Calculated properties

Compound & Symmetry & Method & Result & measured \\
\hline
Pb$_{4}$V$_{2}$O$_{4}$(Se$_{2}$O$_{5}$)(SeO$_{3}$)$_{4}$ & Fdd2 & PBE+U & a 12.373 Å; unit-cell parameter b 26.081 Å; lattice constant c 13.604 Å & a = 12.215, b = 25.029 Å (single crystal, 296 K, single-crystal X-ray diffraction, on the paper's own axes) \\
C40 CrSi2 & P6222 & DFT-LDA & a 4.335 Å; lattice constant c 6.270 Å & a = 4.428, c = 6.369 Å (hexagonal C40) \\
thio-LISICON Li$_{4}$GeS$_{4}$ & - & DFT (r2SCAN) & a 14.066 Å; unit-cell parameter b 7.741 Å; lattice constant c 6.178 Å & a = 14.034, b = 7.755, c = 6.15 Å (diffraction, on the paper's own axes) \\
TaMn2 & P63/mmc & revTPSS & a 4.763 Å; lattice constant c 7.852 Å & a = 4.87, c = 7.95 Å (C14) \\
barium tantalum selenide Ba$_{3}$Ta$_{2}$Se$_{9}$ & P2$_{1}$/c & HSEsol & a 7.285 Å; unit-cell parameter b 12.375 Å; lattice constant c 17.505 Å; angle β between lattice vectors a and c 97.50 deg & a = 7.358, b = 12.374, c = 17.593 Å (monoclinic Ba3TM2Se9 type, 273 K, single-crystal XRD, on the paper's own axes) \\
chalcopyrite CuAlSe$_{2}$ & - & DFT (PBE) & a 5.648 Å; lattice constant c 11.153 Å & a = 5.6 Å (chalcopyrite, 300 K) \\
LaB6 & Pm-3m & HSE06+D3 & a 4.102 Å & a = 4.156 Å (cubic hexaboride, 300 K, neutron powder diffraction) \\
Sm2Ti2O5S2 & I4/mmm & PBE0 & a 3.802 Å; lattice constant c 23.075 Å & a = 3.819, c = 22.964 Å (diffraction) \\
strontium gallium oxide SrGa$_{2}$O$_{4}$ & P2$_{1}$/c & PBE+D3 & a 8.376 Å; unit-cell parameter b 9.035 Å; lattice constant c 10.767 Å; angle β between lattice vectors a and c 94.04 deg & - \\
BaSm2CuO5 & Pnma & r²SCAN+U & a 12.379 Å; unit-cell parameter b 5.760 Å; lattice constant c 7.295 Å & a = 12.405, b = 5.744, c = 7.283 Å (diffraction, on the paper's own axes) \\
In4Se3 & Pnnm & PBE+D3 & a 12.328 Å; unit-cell parameter b 15.145 Å; lattice constant c 4.129 Å & a = 15.297, b = 12.308, c = 4.081 Å (orthorhombic layered, X-ray diffraction, on the paper's own axes) \\
potassium gallium tin selenide KGaSnSe$_{4}$ & I222 & DFT (r2SCAN) & a 6.467 Å; unit-cell parameter b 8.302 Å; lattice constant c 8.297 Å & - \\
cotunnite-type PbBr$_{2}$ & - & MS2 & a 8.066 Å; unit-cell parameter b 4.713 Å; lattice constant c 9.774 Å & a = 8.068, b = 4.767, c = 9.466 Å (on the paper's own axes) \\
Rb$_{2}$CO$_{3}$ & P2$_{1}$/c & r²SCAN0 & a 5.840 Å; unit-cell parameter b 9.998 Å; lattice constant c 7.384 Å; angle β between lattice vectors a and c 98.02 deg & - \\
hexagonal InGaO3 & P63/mmc & revPBE & a 3.385 Å; lattice constant c 12.296 Å & a = 3.31, c = 12.039 Å (diffraction) \\
LiBaB9O15 & R-3c & r²SCANh & a 10.996 Å; lattice constant c 17.032 Å & a = 10.964, c = 17.033 Å (293 K, diffraction) \\